Calculated properties

Within PBEsol, a neutral Zr-on-Ti antisite in ZrTi3N4 (Pm-3m) (32-atom cell) is found to have a N(E) within ~0.4 eV of E_F of 0.392 states/eV per atom. Within optB88-vdW, As substituting for Si (next to 4 Co) in Co2NiSi6 (P-3m1) (1 in 24) is found to have a N(E) within ~0.4 eV of E_F of 0.241 states/eV per atom. Within PBEsol, C substituting for N (1-fold site) in GaAlNAs (P3m1) (25% C) is found to have a N(E) within ~0.4 eV of E_F of 0.153 states/eV per atom. A Fe-on-Co substitution (site 4 of 9) in Co9Pd5 (#156) (with 3.7% iron) was studied in PBEsol, where its N(E) within ~0.4 eV of E_F equals 1.002 states/eV per atom, its DOS spin polarization near E_F equals -59.50 %, its total magnetic moment per cell equals 51.82 μB and its maximum site-projected spin moment equals 2.660 μB. Within PBEsol, a neutral O interstitial in Sn2GeSi (P3m1) (32-atom cell) is found to have a N(E) within ~0.4 eV of E_F of 0.131 states/eV per atom. ZrCo2 (#227) was studied in PBEsol, where its N(E) within ~0.4 eV of E_F equals 1.238 states/eV per atom. W2PtCuAl8 (#123) was studied in WC+SOC, where its N(E) within ~0.4 eV of E_F equals 0.187 states/eV per atom. Within r²SCAN, Si substituting for Ge in A15 V3Ge (Pm-3n) (1 in 8) is found to have a N(E) within ~0.4 eV of E_F of 1.187 states/eV per atom. Experiment gives CaMnSi (P4/nmm) an ordered moment of 3.3 μB (for Mn, roughly, by neutron diffraction). CaMnSi (#129) was studied in rVV10, where its N(E) within ~0.4 eV of E_F equals 0.740 states/eV per atom, its DOS spin polarization near E_F equals -10.31 % and its maximum site-projected spin moment equals 1.851 μB. Within PBEsol, a neutral Cd vacancy in PbCdTe2 (R-3m) (28-atom cell) (remark: doubtful) is found to have a N(E) within ~0.4 eV of E_F of 0.312 states/eV per atom. A Zr-on-Hf substitution (6-fold site) in Hf2S2SeTe (#156) (on 1 of 8 sublattice sites) was studied in r²SCAN, where its N(E) within ~0.4 eV of E_F equals 0.170 states/eV per atom. An Au-on-Ag substitution in Mg2PdAg (#65) (+1.2% (110) epitaxial strain, dopant fraction 1/8) was studied in PBE, where its N(E) within ~0.4 eV of E_F equals 0.350 states/eV per atom.